| Formula | Symmetry | Case | Theory | Remark | Result | expt. |
|---|---|---|---|---|---|---|
| MnNi7 | R-3m | - | PET-OMat-S (machine-learned potential) | - | ΘD (elastic) 483.1 K | - |
| TaMo15 | Pm-3m | +1.5% biaxial strain in the (001) plane, other dimensions held | HSE12 | doubtful | strain energy per atom 14.36 meV per atom | - |
| Ti2ZrRuN4 | P-6m2 | - | r²SCAN | - | ρ 6.806 g/cc; average distance from each atom to its closest neighbor 2.143 Å; a-axis length 2.983 Å; c lattice constant 10.89 Å; mean Zr-site bond distance (CN = 6) 2.276 Å | - |
| C8H2Cl4O4 | C2/m | at 3 GPa | DD-r2SCANH | - | calculated VBM–CBM gap 5.70 eV | - |
| FePtP6 | C2/m | - | PET-OMat-S (machine-learned potential) | - | mean atomic volume 15.6 Å³/atom | - |
| ZrTiCo2 | Fm-3m | - | r²SCAN | - | mean atomic volume 15.0 Å³/atom | - |
| CdCN2 | R-3m | -2.4% biaxial strain in the (0001) plane | vdW-DF3-opt1 | - | mean atomic volume 12.7 Å³/atom | unstrained CdCN2 (R-3m): volume = 13.10 Å³/atom (diffraction) |
| Cu2CrSe4 | I-42m | - | PBEsol+DMFT | - | largest local d moment surviving at long times in the paramagnet 0.118 μ_B; maximum short-time (τ = 0) d-shell moment 1.916 μ_B | - |
| Zn2SSe | Cm | - | LDA | - | mean atomic volume 20.2 Å³/atom | - |
| Zn2Si2P3As | C2 | - | TASK | - | calculated smallest valence-to-conduction band gap at the same k-point 1.980 eV | - |
| Ru4PtGa5 | P4/mmm | - | AM05 | - | DOS within ~0.2 eV of EF 0.703 states/eV per atom | - |
| Ti2MnCoSb2 | R3m | - | r²SCAN | doubtful | net magnetic moment μ 0.32 μB/atom | - |